DFT results

Crystal, Symmetry, Case, experimental value, Method, Cell volume per atom [Å³ per atom]
germanium carbide, "P6_3/mmc, hexagonal", at 1 gigapascals, -, GFN1-xTB (tight binding), 17.8
As8La3TbV8, "P4/mmm, tetragonal", -, -, PBE, 18.9
Ge6Si5Sn, "Pm, monoclinic", under uniaxial strain of -0.8% in the [100] direction, -, GFN1-xTB (tight binding), 23.7
BiNbTe4, P21/m, -, -, r²SCAN, 31.4
ordered Mg0.5Cd0.5BC, "Pmm2, orthorhombic", -, -, revTPSS, 11.3
Fe3Ni2, "Fmmm, orthorhombic", ε_biax = -0.5% in the (001) plane, -, PBEsol, 10.8
ZrTaC2, P4/mmm, +1.6% biaxial strain in the (001) plane, -, PBEsol, 12.1
B2 AuZn, "Pm-3m, cubic", -, volume 16.23 Å³/atom (diffraction), r²SCAN, 15.7
ordered Mg0.25Cd0.25Zn0.5O, "P3m1, trigonal", at 16 gigapascals, -, LDA, 11.3
barium monogermanide, "Cmcm, orthorhombic", under uniaxial strain of -2% in the [100] direction, unstrained BaGe (Cmcm): volume 32.45 Å³/atom (diffraction), PBE, 33.6
CdSnPCl, P3m1, -, -, LDA, 22.3
CuPb3Zr5, "P6_3/mcm, hexagonal", ε_biax = -1% in the (0001) plane, -, MACE-MPA-0 (machine-learned potential), 22.0
ordered InTe0.5Se0.25S0.25, "Fmm2, orthorhombic", ε_biax = +2% in the (010) plane, -, PBEsol, 28.9
ordered Ge1.5Si1.5N4, "C2, monoclinic", under uniaxial strain of -3% in the [001] direction, -, PBEsol, 10.4
ordered AlTe0.25Se0.25S0.5, "Fmm2, orthorhombic", -, -, r²SCAN, 25.0
Au7Cu, C2/m, +1% biaxial strain in the (100) plane, -, PBEsol, 16.8
KLaO2, "P6_3/mmc, hexagonal", at 1.5 gigapascals, KLaO2 (R-3m) at ambient pressure: volume 18.49 Å³/atom (diffraction), PBEsol, 21.3
Fe5Pt2Ni3, P4/mmm, +1% biaxial strain in the (001) plane, -, PET-OMat-S (machine-learned potential), 12.3
cubic NbO3Sr, -, -, NbO3Sr (Pnma): volume 13.07 Å³/atom (diffraction), PBE, 13.4
Fe5Sc, "P6/mmm, hexagonal", -, -, MACE-MPA-0 (machine-learned potential), 13.6
vacancy-ordered double perovskite cesium hexabromostannate, -, -, -, PBE, 39.4
ordered Ge0.5Si0.5O2, "Cmmm, orthorhombic", under uniaxial strain of +1% in the [010] direction, -, rigid-ion Morse (force field), 8.9
alumina, "R3m, rhombohedral", -, Al2O3 (R-3c): volume 8.47 Å³/atom (diffraction), rigid-ion Morse (force field), 8.8
molybdenum sulfide selenide, "P-3m1, trigonal", -, -, rev-vdW-DF2, 19.1
ordered Mg0.25Zn0.75S, "Pm, monoclinic", under uniaxial strain of +1.2% in the [010] direction, -, PET-OMat-S (machine-learned potential), 21.0
wurtzite zinc selenide, -, -, volume 22.39 Å³/atom (diffraction), PBE, 23.6
Ni3Sn4, C2/m, at 1.5 GPa, Ni3Sn4 (C2/m) at ambient pressure: volume 17.86 Å³/atom (diffraction), LDA, 16.7
ordered Hf0.5Zr0.5N, "P-3m1, trigonal", under uniaxial strain of +1.5% in the [11-20] direction, -, MACE-MPA-0 (machine-learned potential), 12.1
Sn7Ge3Si6, Pm, -1.5% biaxial strain in the (010) plane, -, PET-MAD-S 1.6 (machine-learned potential), 26.4
Nb3V3SnGe, Pmm2, -1.6% uniaxial strain along [010], -, PBE, 16.2
ordered InP0.2As0.8, "I-4m2, tetragonal", -, -, PET-OMat-S (machine-learned potential), 29.0
MgCd3S4, R3m, +0.8% uniaxial strain along [0001], -, PBEsol, 24.3